- Mo4Rh8CoNi3 (Cm): PBEsol average DOS within approximately ±0.4 eV of the Fermi level 0.872 states/eV per atom, spin polarization P close to the Fermi level -0.91 %, maximum local spin moment 0.308 μB, excess enthalpy over a mechanical mixture of Amm2 MoRh₂Co and Amm2 MoRh₂Ni 0.986 meV per atom
- Cs₂NbClI₅ (I4mm): LDA average DOS within approximately ±0.4 eV of the Fermi level 0.788 states/eV per atom
- Mn₃Ge (P6₃/mmc): WC average DOS within approximately ±0.4 eV of the Fermi level 1.139 states/eV per atom, spin polarization P close to the Fermi level 27.87 %, maximum local spin moment 1.624 μB [lab value: ordered moment 2.2 μB (hexagonal, breathing kagome, for Mn, 10 K, polarized neutron diffraction)]
- MgIn2 (C2/c), Cd substituting for Mg, 1 in 8: r2SCAN average DOS within approximately ±0.4 eV of the Fermi level 0.376 states/eV per atom